crystal  space group  system  experimental value  theory  remark  result
monoclinic Ti3Co2Ni  C2/c  -0.75% uniaxial strain along [001]  -  DFT-PBEsol  -  density of states within about 0.4 eV of the Fermi energy 0.732 states/eV per atom; energy difference ΔE with respect to the unstrained lattice 0.556 meV per atom; uniaxial stress (tension positive) -1.573 GPa
CaO  Pm-3m  -  CaO (phase not stated): electron mass 0.68 m_e (700 to 800 K, polaron, Hall mobility)  DFT-PBEsol  -  electron effective mass m* 0.58 m_e
monoclinic C2H6Mg  P21/c  -  -  HSE06+D3  -  theoretical VBM–CBM gap 4.87 eV
monoclinic TaNb2Co2Al7  Cm  +0.75% uniaxial strain along [010]  -  rMS-RPBEl  -  density of states within about 0.4 eV of the Fermi energy 0.630 states/eV per atom
rhombohedral CaB2GeO6  R-3  -  -  DFT-PBEsol  -  elastic stiffness coefficient c33 157.3 GPa; elastic stiffness coefficient c44 52.35 GPa; Voigt-Reuss-Hill Poisson ratio ν_VRH 0.279; polycrystalline longitudinal sound velocity 7.800 km s⁻¹; transverse wave speed cT in a polycrystalline solid 4.318 km s⁻¹; Debye temperature from elastic constants 664.4 K
monoclinic BaPd2As2  C2/m  at 3 GPa  -  PET-OMat-S (machine-learned potential)  -  volume per atom 20.9 Å³ per atom
tetragonal AgBiTe2 (silver bismuth telluride)  I-42d  -  -  N12-SX  -  electron effective mass m* 0.73 m_e
epsilon-indium sulfide  -  +3.6% shear strain between [11-20] and [1-100]  -  DFT-HSE06  -  avg. NN distance rNN 2.546 Å; minimum distance from S to its nearest neighbors 2.536 Å; maximum distance from S to its first-shell neighbors 2.745 Å
rhombohedral Cs2Rb2KCuSb2  R-3m  -  -  DFT-HSE06  -  volume per atom 41.8 Å³ per atom
orthorhombic InGa3PSb3  Amm2  -  -  DFT-r2SCAN  doubtful  extinction coefficient k at 589 nm 1.134
trigonal Co3AgAl4  P3m1  -  -  rVV10  -  magnetic moment 0.42 μ_B/atom
brookite titanium dioxide  Pbca  +5.4% shear strain between [001] and [100]  unstrained TiO2 (brookite, Pbca): band gap 3.13 eV  WC  -  theoretical minimum vertical band gap 2.265 eV
V2FeC2  Cmc21  -  -  TPSS  -  magnetic moment 0.29 μ_B/atom
WMn4Al  F-43m  -  -  DFT-HSE06  -  density of states within about 0.2 eV of the Fermi energy 0.425 states/eV per atom; electron spin polarization in an energy window around EF -58.83 %
tetragonal Ti6CoPt  I4/mmm  -  -  MS-PBEl  -  density of states within about 0.2 eV of the Fermi energy 1.192 states/eV per atom
Cu (copper)  -  -1.5% uniaxial strain along [001]  unstrained Cu (Fm-3m): band gap 0 eV (a metal, no gap)  HLE17  -  theoretical VBM–CBM gap 0.00 eV
cubic CoCu4In  F-43m  -  -  mBEEF  doubtful: the cells may be in different spin or electronic states, so their differences needn't come from the stated change  density of states within about 0.2 eV of the Fermi energy 1.011 states/eV per atom; electron spin polarization in an energy window around EF -61.63 %; largest local spin magnetic moment μ_spin 1.814 μB
trigonal Ta4Sb2AsP  P-3m1  -  -  HISS  doubtful: it relaxed to a cell whose proportions differ from the given one's by over 8%  volume per atom 19.2 Å³ per atom
monoclinic KLiCdS2  C2/m  -  -  r²SCAN+rVV10  -  formation energy from the elements -1.25 eV/atom
Mg2Pt4B  Cmmm  -  -  DFT-HSE06  doubtful: differences from other cells or methods may come from unequal k-meshes, smearings or other settings  density of states within about 0.2 eV of the Fermi energy 0.226 states/eV per atom
Na3SiTe3  C2/m  -  Na3SiTe3 (P21/c): volume 30.87 Å³/atom (diffraction)  DFT-HSE06  -  volume per atom 31.0 Å³ per atom
rhombohedral Ca3SeO6  R-3  -  -  WC  -  orientationally averaged effective hole mass (harmonic average) 2.215 m_e; G_Hill 52.80 GPa; aggregate Young's modulus Y (VRH) 137.1 GPa; elastic stiffness coefficient c11 219.9 GPa; elastic stiffness coefficient c12 82.85 GPa
triclinic CdAuF5  P-1  -  -  DFT-HSE06  -  volume per atom 17.6 Å³ per atom
trigonal Hf4Si2CP  P-3m1  -  -  optB86b-vdW  -  density of states within about 0.2 eV of the Fermi energy 0.472 states/eV per atom
α-germanium monosulfide  -  +5.4% shear strain between [010] and [001]  -  r²SCAN+rVV10  -  electron effective mass m* 0.32 m_e
tetragonal Ti5MoRu4  P4/mmm  +3% shear strain between [001] and [110]  -  BEEF-vdW  -  density of states within about 0.2 eV of the Fermi energy 0.572 states/eV per atom
tetragonal UCu2Si2  P4/nmm  +1% biaxial strain in the (100) plane  -  DFT-PBEsol  -  unit-cell parameter c 9.619 Å; calculated density 9.118 g cm⁻³; avg. NN distance rNN 2.463 Å; minimum distance from U to its nearest neighbors 3.031 Å; maximum distance from U to its first-shell neighbors 3.161 Å; out-of-plane strain ε⊥ for the (100) orientation -1.034 %
rhombohedral CsSbSeTe  R3m  -  -  DFT-r2SCAN  doubtful  orientationally averaged effective hole mass (harmonic average) 0.533 m_e
orthorhombic CCl2F2 (dichlorodifluoromethane)  Fdd2  -  -  GW (G0W0 from HSE06)  -  theoretical minimum vertical band gap 10.44 eV
trigonal Pb3Hg5S8  P3m1  -  -  DFT-r2SCAN  -  volume per atom 29.3 Å³ per atom
monoclinic Ca2GeS3  C2/c  -  -  BLYP  -  volume per atom 24.2 Å³ per atom
Hf6Co4Cu5Au  Amm2  -0.8% uniaxial strain along [001]  -  CHGNet 0.3.0 (machine-learned potential)  -  volume per atom 15.9 Å³ per atom